Relaxed structures from a DFT study of C on Cu's site in Cu2O (Pn-3m)

They can include metastable forms and reference structures, such as a clean host or a free molecule. Learned potentials proposed many of the starting structures, and made any amorphous part.

A periodic cell (CCu35O18, charge -1), relaxed in r2SCAN with forces of up to 0.11 eV/Å left:
54
Lattice="0 -4.2466 -8.4931 -8.4931 0 4.2466 -4.2466 8.4931 0" pbc="T T T"
O -3.236 1.099 -7.338
Cu -4.242 -2.117 -6.432
Cu -6.251 0.029 -6.413
Cu -2.131 0.071 -6.28
Cu -6.483 4.338 -6.316
Cu -4.242 2.133 -6.176
O -9.54 2.996 -5.486
O -5.249 -1.046 -5.284
O -5.32 3.321 -5.253
O -1.044 -1.001 -5.24
Cu -8.559 4.12 -4.419
Cu -8.64 -0.044 -4.265
Cu -6.386 2.158 -4.269
C -8.352 -3.86 -4.21
Cu -2.19 -2.108 -4.248
Cu -4.207 0.048 -4.198
Cu -10.511 2.003 -4.205
Cu -6.288 -2.064 -4.137
Cu -4.308 4.391 -4.116
O -7.46 1.013 -3.276
O -7.597 5.227 -3.325
O -7.475 -3.237 -3.2
O -3.142 1.068 -3.073
Cu -6.438 -0.066 -2.178
Cu -8.52 2.095 -2.196
Cu -6.458 4.283 -2.174
Cu -8.62 6.297 -2.19
Cu -2.303 -0.383 -2.115
Cu -4.276 2.168 -2.124
Cu -10.55 4.215 -2.143
Cu -4.823 6.455 -2.124
Cu -8.457 -2.086 -2.037
O -5.419 -1.132 -1.065
O -5.345 3.25 -1.088
O -9.51 3.166 -1.031
Cu -6.538 6.423 -0.505
Cu -4.239 -0.073 -0.057
Cu -1.516 1.212 -0.033
Cu -6.368 2.189 0.025
Cu -8.365 4.236 -0.037
Cu -4.332 4.361 0.015
Cu -8.509 0.071 0.133
Cu -10.586 2.118 0.067
Cu -10.783 6.437 0.09
O -3.204 1.116 0.932
O -7.22 5.338 0.924
O -7.424 1.183 1.156
O -11.843 5.493 1.272
Cu -6.223 0.002 1.973
Cu -8.353 6.313 1.979
Cu -8.591 2.276 2.124
Cu -10.818 4.303 2.266
O -9.787 3.139 3.249
O -12.085 7.913 3.727

A periodic cell (CCu35O18, atomic moments summing to 1 μB), relaxed in r2SCAN with forces of up to 0.21 eV/Å left:
54
Lattice="0 -4.2466 -8.4931 -8.4931 0 4.2466 -4.2466 8.4931 0" pbc="T T T"
O -3.219 1.106 -7.346
Cu -4.252 -2.121 -6.443
Cu -6.254 0.007 -6.424
Cu -2.139 0.06 -6.272
Cu -6.465 4.317 -6.314
Cu -4.231 2.127 -6.173
O -9.514 3.026 -5.476
O -5.261 -1.068 -5.281
O -1.043 -1.015 -5.235
O -5.302 3.322 -5.243
Cu -8.558 4.147 -4.379
Cu -8.634 -0.057 -4.255
Cu -6.377 2.163 -4.264
C -8.388 -3.912 -4.246
Cu -6.346 -2.088 -4.171
Cu -2.149 -2.077 -4.164
Cu -4.227 0.058 -4.219
Cu -10.488 2.019 -4.205
Cu -4.28 4.387 -4.111
O -7.465 1.023 -3.281
O -7.586 5.261 -3.296
O -7.535 -3.285 -3.246
O -3.16 1.087 -3.098
Cu -4.37 -2.156 -2.174
Cu -6.447 -0.065 -2.191
Cu -8.524 2.097 -2.197
Cu -10.57 4.189 -2.191
Cu -8.474 -2.106 -2.056
Cu -2.324 -0.358 -2.135
Cu -4.273 2.195 -2.132
Cu -6.41 4.366 -2.149
Cu -4.785 6.488 -2.117
O -5.431 -1.112 -1.06
O -5.341 3.272 -1.082
O -9.513 3.183 -1.049
Cu -6.551 6.434 -0.505
Cu -4.24 -0.057 -0.071
Cu -1.554 1.16 -0.095
Cu -6.366 2.196 0.025
Cu -8.376 4.242 -0.037
Cu -4.335 4.377 0.026
Cu -10.595 2.144 0.055
Cu -10.76 6.425 0.105
Cu -8.533 0.051 0.162
O -7.221 5.338 0.924
O -3.196 1.092 0.952
O -7.426 1.171 1.147
O -11.813 5.478 1.29
Cu -6.215 0.007 1.972
Cu -8.326 6.329 1.996
Cu -8.571 2.267 2.138
Cu -10.783 4.282 2.28
O -9.775 3.1 3.279
O -12.134 7.844 3.708

A periodic cell (CCu35O18, charge -1), relaxed in r2SCAN with forces of up to 0.21 eV/Å left:
54
Lattice="0 -4.2466 -8.4931 -8.4931 0 4.2466 -4.2466 8.4931 0" pbc="T T T"
O -3.174 1.09 -7.49
Cu -4.349 2.284 -6.637
Cu -4.277 -2.112 -6.358
Cu -2.182 0.024 -6.376
Cu -6.414 4.335 -6.247
O -9.554 3.016 -5.528
O -5.33 -0.999 -5.322
O -5.28 3.223 -5.291
O -1.226 -1.054 -5.243
Cu -8.607 4.09 -4.391
Cu -2.313 -2.238 -4.292
Cu -8.448 0.015 -4.256
Cu -10.422 1.93 -4.319
Cu -4.248 0.015 -4.21
Cu -6.32 2.128 -4.244
Cu -2.114 2.051 -4.153
Cu -4.231 4.26 -4.177
Cu -6.304 -1.951 -4.07
O -7.645 5.128 -3.256
O -7.39 1.08 -3.166
O -3.126 0.958 -3.076
O -7.26 -2.93 -2.895
Cu -4.843 6.256 -2.35
Cu -2.288 -0.58 -2.3
Cu -6.457 4.19 -2.162
Cu -6.347 0.017 -2.059
Cu -8.524 2.112 -2.133
Cu -4.209 2.079 -2.101
Cu -8.554 6.285 -2.083
Cu -8.444 -1.967 -1.952
Cu -10.555 4.389 -1.918
O -5.312 3.172 -1.103
O -5.3 -1.066 -0.981
O -9.584 3.116 -1.004
Cu -6.302 6.447 -0.474
Cu -4.153 -0.017 0.009
Cu -6.367 2.095 -0.043
Cu -2.151 2.268 0.008
Cu -8.417 4.203 -0.048
Cu -4.226 4.233 -0.049
Cu -8.62 -0.05 0.123
Cu -10.693 6.415 0.079
C -4.83 7.542 0.086
O -7.257 5.345 0.838
O -7.44 1.057 1.038
O -3.144 1.125 1.063
O -11.778 5.396 1.189
Cu -6.27 -0.032 1.948
Cu -8.38 6.315 1.918
Cu -8.453 2.232 2.023
Cu -6.327 4.289 2.023
Cu -10.668 4.282 2.147
O -9.524 3.221 3.144
O -8.348 -0.161 3.843

A periodic cell (CCu79O40, charge -1), relaxed in r2SCAN:
120
Lattice="4.2466 8.4931 8.4931 8.4931 -4.2466 8.4931 4.2466 8.4931 -8.4931" pbc="T T T"
Cu 6.373 10.651 -4.27
Cu 6.414 6.362 -4.228
O 5.295 5.328 -3.18
O 5.291 9.555 -3.249
Cu 8.467 6.343 -2.153
Cu 6.357 8.503 -2.169
Cu 2.119 4.21 -2.087
Cu 6.326 4.239 -2.104
Cu 4.233 6.352 -2.073
Cu 8.488 10.681 -2.068
O 7.404 7.428 -1.097
O 3.216 3.16 -1.029
O 7.423 11.769 -1.027
Cu 8.542 4.242 -0.087
Cu 11.255 5.366 -0.064
C 0.149 0.242 0.006
Cu 6.336 2.12 0.032
Cu 4.252 4.26 0.031
Cu 6.354 6.383 0.006
Cu 8.4 8.543 -0.012
Cu 10.575 10.628 -0.04
Cu 6.397 10.656 0.027
Cu 8.512 12.827 0.036
Cu 2.207 2.085 0.083
Cu 4.25 8.487 0.064
O 9.561 5.398 0.93
O 1.065 0.876 0.995
O 9.486 9.6 1.045
O 5.286 1.068 1.128
O 5.283 5.352 1.104
O 5.35 9.563 1.087
O 9.642 13.81 1.124
Cu 8.553 2.124 2.049
Cu 2.251 -0.123 2.061
Cu 6.339 4.231 2.115
Cu 10.465 4.258 2.112
Cu 12.802 6.299 2.098
Cu 8.488 6.372 2.052
Cu 6.372 8.446 2.148
Cu 10.53 8.505 2.089
Cu 8.44 10.636 2.147
Cu 6.416 12.798 2.105
Cu 4.224 2.155 2.179
Cu 4.258 6.415 2.212
Cu 10.674 12.703 2.166
Cu 8.529 14.788 2.228
O 11.595 7.334 3.032
O 7.4 3.107 3.114
O 11.629 3.194 3.12
O 3.298 -1.113 3.212
O 7.392 7.324 3.206
O 11.745 11.626 3.207
O 7.377 11.682 3.227
O 3.232 3.28 3.258
Cu 10.595 6.255 4.138
Cu 12.633 8.378 4.122
Cu 10.609 2.117 4.227
Cu 8.521 4.136 4.157
Cu 12.715 4.241 4.183
Cu 10.641 10.561 4.241
Cu 4.298 -0.008 4.298
Cu 8.5 -0.042 4.293
Cu 6.366 2.095 4.253
Cu 8.456 8.418 4.256
Cu 6.33 10.625 4.317
Cu 12.811 12.697 4.279
Cu 8.469 12.75 4.26
Cu 4.205 4.395 4.393
Cu 6.27 6.417 4.372
O 9.61 5.156 5.24
O 13.65 9.433 5.193
O 9.575 1.047 5.326
O 9.554 9.496 5.289
O 5.305 1.098 5.378
O 13.851 13.747 5.388
O 5.153 5.516 5.532
O 5.33 9.588 5.462
Cu 8.463 2.126 6.329
Cu 8.616 6.27 6.307
Cu 6.604 8.5 6.298
Cu 12.64 10.544 6.309
Cu 8.409 -2.046 6.409
Cu 10.636 4.142 6.386
Cu 6.263 4.358 6.44
Cu 3.679 6.446 6.42
Cu 12.767 6.381 6.36
Cu 10.651 8.469 6.374
Cu 14.812 8.546 6.365
Cu 8.495 10.559 6.377
Cu 14.673 12.314 6.376
Cu 6.263 -0.065 6.46
O 7.378 3.197 7.363
O 7.616 7.357 7.382
O 11.633 11.649 7.429
O 7.183 -1.225 7.538
O 11.675 3.138 7.53
O 11.739 7.445 7.47
O 4.9 7.761 7.952
Cu 14.683 10.675 8.036
Cu 8.486 4.21 8.449
Cu 8.326 -0.146 8.488
Cu 10.565 2.035 8.512
Cu 10.691 6.326 8.501
Cu 8.579 8.454 8.495
Cu 12.826 8.541 8.497
Cu 6.631 6.273 8.573
O 9.472 0.914 9.491
O 9.615 5.22 9.517
O 13.939 9.644 9.479
Cu 10.577 -0.067 10.609
Cu 8.483 2.029 10.59
Cu 8.558 6.304 10.587
Cu 12.764 6.374 10.639
Cu 10.654 4.214 10.658
Cu 10.617 8.487 10.658
O 11.673 7.404 11.71
O 11.696 3.212 11.795
Cu 10.578 2.106 12.804
Cu 10.642 6.328 12.807
Cu 12.735 4.265 12.914

A periodic cell (CCu35O18, charge -1), relaxed in r2SCAN with forces of up to 0.43 eV/Å left:
54
Lattice="0 -4.2466 -8.4931 -8.4931 0 4.2466 -4.2466 8.4931 0" pbc="T T T"
O -3.238 1.038 -7.389
O -2.979 -2.95 -7.228
Cu -5.72 4.173 -6.908
Cu -2.15 0.007 -6.305
Cu -4.231 -2.13 -6.189
Cu -4.365 1.959 -6.232
O -1.027 -1.034 -5.278
O -9.452 3.095 -5.305
O -5.426 3.163 -5.291
O -5.477 -1.211 -5.163
Cu -2.264 2.247 -4.36
O -11.906 3.939 -4.379
Cu -10.554 1.986 -4.258
Cu -4.266 4.262 -4.34
Cu -2.148 -2.01 -4.187
Cu -8.523 -0.029 -4.163
Cu -4.359 -0.039 -4.238
Cu -6.493 2.151 -4.18
Cu -8.52 4.242 -4.189
Cu -6.459 -1.899 -3.664
O -3.258 1.121 -3.259
O -7.526 5.431 -3.162
O -7.512 1.096 -3.049
Cu -2.204 0.038 -2.194
Cu -4.344 2.185 -2.205
Cu -8.674 2.252 -2.176
Cu -4.306 6.347 -2.166
Cu -6.464 4.348 -2.112
Cu -4.285 -1.963 -2.025
Cu -8.131 -1.93 -2.027
Cu -6.329 0.133 -1.954
Cu -10.722 4.89 -2.011
O -9.809 3.374 -1.238
O -5.379 3.244 -1.099
O -5.351 7.471 -1.067
O -5.15 -0.806 -0.83
Cu -8.639 4.239 -0.082
C -4.642 8.35 -0.083
Cu -1.309 1.603 -0.028
Cu -6.378 2.156 0.022
Cu -4.323 4.309 -0.019
Cu -6.444 6.3 -0.05
Cu -8.473 0.029 0.059
Cu -10.564 6.518 0.077
Cu -4.084 0.251 0.254
O -7.444 5.161 1.014
O -11.699 5.338 1
O -7.405 1.092 1.137
Cu -8.545 2.256 2.026
Cu -6.214 -0.014 2.08
Cu -10.705 4.275 2.149
Cu -8.435 6.252 2.122
Cu -6.429 4.112 2.168
O -9.624 3.216 3.198

A periodic cell (CCu35O18, charge -1), relaxed in HSE06 with forces of up to 0.28 eV/Å left:
54
Lattice="0 -4.2466 -8.4931 -8.4931 0 4.2466 -4.2466 8.4931 0" pbc="T T T"
O -3.224 1.079 -7.351
Cu -4.237 -2.097 -6.417
Cu -6.274 0.023 -6.411
Cu -2.135 0.032 -6.309
Cu -4.263 2.147 -6.258
Cu -6.469 4.304 -6.344
O -9.525 3.004 -5.476
O -5.26 -1.038 -5.289
O -5.326 3.29 -5.267
O -1.066 -0.995 -5.219
Cu -8.565 4.121 -4.398
Cu -8.608 -0.044 -4.285
Cu -6.384 2.14 -4.262
Cu -6.316 -2.072 -4.181
Cu -2.195 -2.119 -4.24
Cu -4.218 0.041 -4.207
Cu -10.534 2.01 -4.228
C -8.357 -3.824 -4.133
Cu -4.308 4.364 -4.148
O -7.463 1.009 -3.26
O -7.599 5.225 -3.314
O -7.481 -3.196 -3.159
O -3.154 1.071 -3.108
Cu -8.503 2.091 -2.166
Cu -6.447 4.281 -2.18
Cu -8.605 6.305 -2.178
Cu -2.276 -0.352 -2.131
Cu -6.438 -0.044 -2.149
Cu -4.251 2.151 -2.108
Cu -10.574 4.2 -2.129
Cu -4.756 6.484 -2.103
Cu -8.497 -2.065 -2.023
O -5.416 -1.131 -1.068
O -5.333 3.246 -1.097
O -9.513 3.162 -1.037
Cu -6.498 6.452 -0.455
Cu -4.264 -0.043 -0.07
Cu -1.537 1.275 -0.022
Cu -6.361 2.179 0.003
Cu -8.398 4.244 -0.029
Cu -4.301 4.33 0.007
Cu -8.51 0.074 0.125
Cu -10.594 2.132 0.059
Cu -10.752 6.403 0.08
O -7.242 5.324 0.924
O -3.231 1.097 0.961
O -7.412 1.172 1.134
O -11.839 5.464 1.23
Cu -6.262 -0.008 2.013
Cu -8.37 6.294 1.978
Cu -8.575 2.239 2.126
Cu -10.779 4.303 2.212
O -9.751 3.158 3.217
O -12.105 7.956 3.816

A periodic cell (CCu35O18, charge -1), relaxed in DD-RSH-CAM with forces of up to 0.46 eV/Å left:
54
Lattice="0 -4.2466 -8.4931 -8.4931 0 4.2466 -4.2466 8.4931 0" pbc="T T T"
O -3.222 1.069 -7.374
Cu -4.237 -2.098 -6.418
Cu -6.462 4.272 -6.365
Cu -2.153 0.018 -6.321
Cu -4.269 2.148 -6.309
O -9.522 3.03 -5.458
O -5.253 -1.024 -5.306
O -5.322 3.266 -5.291
O -1.099 -0.993 -5.208
Cu -8.559 4.131 -4.375
Cu -8.578 -0.025 -4.293
Cu -10.558 2.02 -4.253
Cu -6.381 2.133 -4.268
Cu -6.313 -2.067 -4.208
Cu -2.21 -2.126 -4.227
Cu -4.223 0.047 -4.215
Cu -2.114 2.132 -4.189
Cu -4.302 4.334 -4.178
C -8.348 -3.779 -4.088
O -7.591 5.216 -3.282
O -7.482 -3.168 -3.154
O -7.457 1.017 -3.246
O -3.166 1.07 -3.119
Cu -6.437 4.26 -2.169
Cu -8.601 6.301 -2.164
Cu -2.249 -0.33 -2.115
Cu -6.437 -0.038 -2.14
Cu -8.498 2.085 -2.15
Cu -4.24 2.142 -2.101
Cu -10.585 4.202 -2.123
Cu -4.692 6.502 -2.073
Cu -8.523 -2.05 -2.017
O -5.417 -1.131 -1.072
O -5.322 3.228 -1.094
O -9.522 3.151 -1.039
Cu -6.469 6.465 -0.41
Cu -4.28 -0.045 -0.064
Cu -1.567 1.351 -0.029
Cu -6.358 2.163 -0.006
Cu -8.427 4.236 -0.023
Cu -4.286 4.307 -0.003
Cu -8.526 0.07 0.117
Cu -10.739 6.382 0.064
O -7.282 5.31 0.936
O -3.25 1.068 0.984
O -7.414 1.153 1.117
O -11.831 5.431 1.19
Cu -6.294 -0.019 2.033
Cu -8.398 6.289 1.993
Cu -8.553 2.228 2.111
Cu -6.293 4.269 2.079
Cu -10.744 4.305 2.175
O -9.699 3.189 3.188
O -12.114 8.001 3.873

A periodic cell (CCu35O18, charge +1), relaxed in HSE06 with forces of up to 0.21 eV/Å left:
54
Lattice="0 -4.2466 -8.4931 -8.4931 0 4.2466 -4.2466 8.4931 0" pbc="T T T"
O -3.037 0.979 -7.491
Cu -6.271 4.217 -6.67
Cu -4.251 -2.131 -6.321
Cu -6.424 -0.106 -6.302
Cu -2.024 -0.058 -6.35
Cu -4.096 1.963 -6.345
O -5.285 3.13 -5.55
O -0.968 -1.103 -5.252
O -9.449 3.227 -5.319
O -5.324 -1.118 -5.224
Cu -6.326 2.152 -4.371
Cu -4.279 4.208 -4.411
Cu -10.433 2.074 -4.264
Cu -6.452 -2.181 -4.207
Cu -2.032 -2.117 -4.173
Cu -4.237 -0.013 -4.227
Cu -8.441 0.055 -4.246
Cu -8.427 4.3 -4.206
O -7.582 -3.262 -3.292
O -7.355 1.141 -3.209
O -3.17 1.095 -3.21
O -7.346 5.347 -3.111
Cu -8.467 -2.168 -2.152
Cu -6.347 0.027 -2.151
Cu -8.475 2.163 -2.17
Cu -4.275 2.168 -2.183
Cu -10.711 4.26 -2.241
Cu -4.194 -2.081 -2.094
Cu -6.309 4.274 -2.058
Cu -3.934 6.435 -2.025
Cu -2.279 0.326 -1.761
O -9.614 3.208 -1.176
O -5.31 -1.048 -1.07
O -5.311 3.156 -1.012
C -1.41 -0.519 -0.361
O -4.673 7.279 -0.435
Cu -10.634 2.147 -0.071
Cu -10.63 6.335 -0.067
Cu -4.369 0.096 0.006
Cu -6.408 2.094 0.047
Cu -2.151 2.275 0.031
Cu -8.558 4.2 -0.047
Cu -4.175 4.17 0.015
Cu -8.473 -0.025 0.092
Cu -6.051 5.998 0.238
O -3.209 1.124 1.023
O -11.743 5.267 0.958
O -7.479 5.184 1.077
O -7.466 1.061 1.167
Cu -10.646 4.265 2.055
Cu -8.47 6.34 2.114
Cu -6.325 0.008 2.151
Cu -8.541 2.153 2.177
O -9.57 3.283 3.184
